Crystal; Space group; System; Method; Remark; K_0 [GPa]; experiment
WZ gallium monoarsenide; -; -; LAK; -; 66; GaAs (zincblende, F-43m): bulk modulus 74.8 GPa
hexagonal Sc2GaAlO6; P-6m2; -; SevenNet-l3i5 (machine-learned potential); -; 186; -
L12 yttrium trialuminide; -; -; LDA; -; 85; -
PbSnC2; P3m1; -; PET-MAD-S 1.6 (machine-learned potential); -; 93; -
zinc blende cadmium(II) selenide; -; -; LDA; -; 59; CdSe (wurtzite, P63mc): bulk modulus 53 GPa
rhombohedral Al4Nb3C6; R-3m; -; PET-OMat-S (machine-learned potential); -; 208; -
rhombohedral In3BP2As2; R3m; -; r2SCAN; -; 70; -
tetragonal InGaN2; P-4m2; -; PBEsol; -; 158; -
orthorhombic Ca2SrTi3O9; Amm2; -; rigid-ion Morse (force field); doubtful; 175; -
orthorhombic Ga2Al3Sb4As; Imm2; -; MACE-MPA-0 (machine-learned potential); -; 54; -
Ga6Se5S; Cm; -; MACE-MPA-0+D3(BJ) (machine-learned potential); -; 38; -
tetragonal AlTiCN; P4/mmm; -; PET-OMat-S (machine-learned potential); -; 244; -
hexagonal LaYRh6Sn4; P6/mmm; -; PET-OMat-S (machine-learned potential); -; 124; -
orthorhombic zirconium(IV) silicate (ZrSiO4); Cmmm; -; MACE-MPA-0 (machine-learned potential); -; 227; ZrSiO4 (phase not stated): bulk modulus 228 GPa
wurtzite copper monochloride; P63mc; -; PBE+D4; -; 52; CuCl (zincblende, F-43m): bulk modulus 39.33 GPa (single crystal, adiabatic, ultrasonic pulse)
YSc2N3; P-3m1; -; r2SCAN; -; 194; -
cubic Cs2AgYI6; Fm-3m; -; PBEsol; -; 22; -
tetragonal LaIn2Sn; P4/mmm; at the lattice parameters of LaSnPb2; PET-MAD-S 1.6 (machine-learned potential); -; 32; -
Li3SrGaTe4; P-43m; -; PBEsol; -; 32; -
Cd3Ag2Cu7; P-4m2; -; PET-OMat-S (machine-learned potential); -; 101; -
zinc-blende CdTe; F-43m; -; SevenNet-l3i5 (machine-learned potential); -; 36; bulk modulus 42 GPa (zincblende, powder, high-pressure XRD)
orthorhombic In2Ga2AlN5; C222; -; GFN1-xTB (tight binding); -; 90; -
rhombohedral VBiAl2O6; R3; -; PET-OMat-S (machine-learned potential); -; 164; -
rhombohedral SnSi13; R3; at the lattice parameters of GeSi13; GFN1-xTB (tight binding); -; 93; -